| Formula | Symmetry | System | Method | Remark | Result | experiment |
|---|---|---|---|---|---|---|
| spinel cobalt chromite | - | - | rVV10 | - | a-axis lattice constant 8.381 Å | a = 8.332 Å (spinel, X-ray diffraction) |
| BaIn2O4 | P2_1/c, monoclinic | at the r2SCAN geometry | G0W0@r2SCAN, plus r2SCAN's shift by spin-orbit coupling | - | theoretical lowest direct bandgap 3.09 eV | band gap 2.8 eV (monoclinic, powder, diffuse reflectance) |
| columbite calcium metaniobate | - | - | optB86b-vdW | - | average volume per atom 13 Å3/atom | volume 12.41 Å³/atom (diffraction) |
| Cd12Ge17B8O58 | P-4 | - | r2SCAN | - | a-axis lattice constant 14.967 Å; c lattice constant 4.707 Å | a = 14.928, c = 4.697 Å (293 K, diffraction) |
| gamma-titanium aluminide | - | - | RPBE | - | c33 164 GPa; c44 107 GPa; c66 41.7 GPa | - |
| CdI2-type TiCl2 | P-3m1 | - | revPBE | - | spin magnetic moment μ_S on the titanium atom 1.32 μB | - |
| Na2Ti2As2O | I4/mmm | - | r2SCAN0 | - | average volume per atom 18 Å3/atom | - |
| LiBa4Ga5Se12 | P-421c | on the r2SCAN+rVV10 structure | G0W0@r2SCAN | - | theoretical lowest direct bandgap 3.46 eV | - |
| B2 LuIr | Pm-3m | - | PBE | - | average volume per atom 19 Å3/atom | volume 18.46 Å³/atom (diffraction) |
| pyrite-type NiS2 | Pa-3 | - | optB86b-vdW | - | theoretical energy band gap 0.0 eV | band gap 0.27 eV (vaesite, 300 K, approximate value) |
| A15 Cr3Ga | Pm-3n, cubic | - | rVV10 | - | average volume per atom 12 Å3/atom | volume 12.58 Å³/atom (diffraction) |
| Th2Se5 | Pbcn, orthorhombic | - | HSE06, corrected for spin-orbit coupling | - | theoretical lowest direct bandgap 1.55 eV | - |
| layered perovskite distrontium ruthenate | - | - | optB86b-vdW | - | a-axis lattice constant 3.853 Å; c lattice constant 12.788 Å | a = 3.871, c = 12.702 Å (K2NiF4 type) |
| zirconium tin carbide MAX phase | - | - | rev-vdW-DF2 | - | bulk elastic modulus 135 GPa | - |
| α-GeSe | Pnma | - | RPBE | it relaxed far from the starting structure | a-axis lattice constant 15.510 Å; b lattice parameter 3.847 Å; c lattice constant 4.934 Å | a = 10.818, b = 3.833, c = 4.388 Å (powder XRD, on the paper's own axes) |
| PtS | P42/mmc | on the r2SCAN structure | HISS | - | theoretical lowest direct bandgap 2.60 eV | optical gap 0.8 eV (tetragonal, B17, polycrystal) |
| η-TiNi3 | P6_3/mmc, hexagonal | - | LAK | - | formation energy from the elements -0.3 eV/atom | formation enthalpy -138.8 kJ/mol (298 K) |
| Cs3Cu2I5 | Pnma | - | PBEsol | - | a-axis lattice constant 10.054 Å; b lattice parameter 11.531 Å; c lattice constant 14.135 Å | a = 10.174, b = 11.653, c = 14.362 Å (diffraction, on the paper's own axes) |
| Ba2In2Se5 | Pbca | - | r2SCAN+rVV10 | - | a-axis lattice constant 12.254 Å; b lattice parameter 13.684 Å; c lattice constant 13.190 Å | a = 12.225, b = 13.657, c = 13.182 Å (diffraction, on the paper's own axes) |
| cadmium germanium phosphide chalcopyrite | - | - | r2SCANh | - | high-frequency relative permittivity 9.96 | electronic permittivity 9.85 (chalcopyrite) |
| EuZn2P2 | P-3m1, trigonal | - | r2SCAN+rVV10 | - | longitudinal acoustic velocity (v_L) 4.83 km/s; transverse sound velocity v_t 2.84 km/s; Debye temperature 346 K | - |
| Eu (europium) | Im-3m, cubic | - | r2SCAN+D4 | in the listed cell's axes, as a mean over any domains of the calculated Cmme structure | c11 21.9 GPa; c12 12.4 GPa; c13 12.4 GPa; c33 21.9 GPa; c44 16.9 GPa; c66 16.9 GPa | - |
| 1T-titanium ditelluride | P-3m1, trigonal | - | RPBE | it relaxed far from the starting structure | magnetic moment per atom 0.0 μB/atom | - |
| Bi2MnTe4 (manganese bismuth telluride) | R-3m, rhombohedral | - | RPBE | it relaxed far from the starting structure | a-axis lattice constant 4.399 Å; c lattice constant 49.605 Å | a = 4.334, c = 40.91 Å (diffraction) |